Calculated properties

At the PBE level, rhodium aluminide (space group Pm-3m) (on the lattice of RhIn) shows an electronic DOS in a window of about ±0.2 eV centered on the Fermi energy of 0.461 states/eV per atom, a directionally averaged bare plasma frequency of 4.304 eV and a direction-averaged resistivity scaling figure of merit (ρ_0λ) of 17.88 10⁻¹⁶ Ω m².
According to r²SCAN, NbZr3O8 (space group I4/mmm) (at 1.5 GPa) has a dilatation ΔV/V of -0.560 %.
According to r2SCAN+D4, I1 K3 S1 (space group R3) has an average electron effective mass of 0.39 mₑ.
According to PBEsol, In2 N5 Sc3 (space group C2/m) (+0.5% uniaxial strain along [001]) has a volume per atom of 11.8 Å³/atom.
According to LDA, Fe1 O6 Pb2 Sn1 (space group P4/mmm) (remark: doubtful: it includes the strain energy of another functional's geometry) has an E_form of -1.63 eV/atom.
According to PBEsol, AlB2-type zirconium diboride has a wavenumber of the lowest-lying optical phonon at the Brillouin zone centre (negative if imaginary) of 463.1 cm⁻¹.
Measurements on GaN (P63mc) at ambient pressure find a volume of 11.52 Å³/atom (diffraction). At the r2SCAN+rVV10 level, β-gallium nitride (at 1.5 GPa) shows a volume per atom of 11.2 Å³/atom.
According to optB88-vdW, Mo2 Se8 Ta1 W1 (space group P3m1) has an electronic DOS in a window of about ±0.4 eV centered on the Fermi energy of 0.199 states/eV per atom.
At the MACE-MPA-0+D3(BJ) (machine-learned potential) level, B6 N1 Sb5 (space group P31m) shows a wavenumber of the lowest-lying optical phonon at the Brillouin zone centre (negative if imaginary) of 95.57 cm⁻¹.
According to PBEsol, Pb2HfNbO6 (space group P4/mmm) (-1.2% biaxial strain in the (110) plane) has a volume per atom of 13.3 Å³/atom.
According to LDA, L12 ScPt3 (space group Pm-3m) has a bulk modulus of 247 GPa.
According to AM05, C3 Hf2 W1 (space group I4/mmm) has an electronic DOS in a window of about ±0.2 eV centered on the Fermi energy of 0.360 states/eV per atom.
According to PBEsol, Ge1 K2 Li2 Se4 (space group Fddd) (remark: doubtful: it includes the strain energy of another functional's geometry) has an E_form of -0.96 eV/atom.
At the r²SCAN level, Co2 Ni1 P2 Rh1 (space group P-62m) (+1% uniaxial strain along [0001]) shows a maximum spin magnetic moment on a single atom of 0.946 Bohr magnetons.
At the PBE+D3(BJ) level, I2 P2 Pt1 Zr1 (space group Pm) shows a calculated band gap of 0.00 eV.
According to PBE+D3(BJ), Al3 B5 N8 (space group Imm2) (at 3 GPa) has a calculated band gap of 1.83 eV.
According to PBE, Au1 Ga1 Sc1 (space group P63mc) (+0.8% biaxial strain in the (0001) plane) has an electronic DOS in a window of about ±0.2 eV centered on the Fermi energy of 0.697 states/eV per atom, an E_strained − E_unstrained of 1.501 meV per atom and an avg. in-plane stress (+ = tension) of 1.583 GPa.
At the PET-OMat-S (machine-learned potential) level, C1 Hf2 N3 Zr2 (space group R3m) shows an arithmetic mean of the Voigt and Reuss shear moduli of 144.1 GPa, an E_Hill of 359.0 GPa, a C11 of 424.3 GPa, a C12 of 135.3 GPa, a C13 of 151.4 GPa and a C33 of 394.9 GPa.
According to r²SCAN, thortveitite-type indium germanate (space group C2/m) has a minimum first-shell coordination distance d_min of In of 2.128 angstrom and a longest In–neighbour distance in the first coordination sphere of 2.234 angstrom.
According to r²SCAN, Sr2RuTaO6 (space group P4/mmm) has an electronic DOS in a window of about ±0.2 eV centered on the Fermi energy of 0.191 states/eV per atom, a spin polarisation near the Fermi level of -82.64 % and a maximum spin magnetic moment on a single atom of 0.818 Bohr magnetons.
At the PBEsol level, Cd1 Sn1 Te2 (space group R-3m) shows a wavenumber of the lowest-lying optical phonon at the Brillouin zone centre (negative if imaginary) of 64.72 cm⁻¹.
According to HSEsol, Pb2ZrTiO6 (space group P4/mmm) has a calculated minimum direct energy gap of 3.244 eV.
At the PBEsol level, a sheet of VWS2Se2 (on the lattice of NbWS2Se2) (remark: doubtful: the average over energy may be far from the value at the Fermi level itself, and can even change the other way) shows an electronic DOS in a window of about ±0.2 eV centered on the Fermi energy of 0.448 states/eV per atom.
When unstrained CsAgO (I4/mmm) is measured, a = 10.243, c = 6.168 Å. When unstrained CsAgO (KAgO type, I-4) is measured, the density is 5.1 g/cm³ (directly measured density). At the PBEsol level, CsAgO (space group I4/mmm) (+1.5% uniaxial strain along [100]) shows a lattice parameter c of 6.130 angstrom, a ρ of 5.373 g/cc, a mean distance to the closest neighbouring atom of 2.345 angstrom, a minimum first-shell coordination distance d_min of Cs of 2.953 angstrom, a longest Cs–neighbour distance in the first coordination sphere of 3.075 angstrom and a mean transverse normal strain of -0.441 %.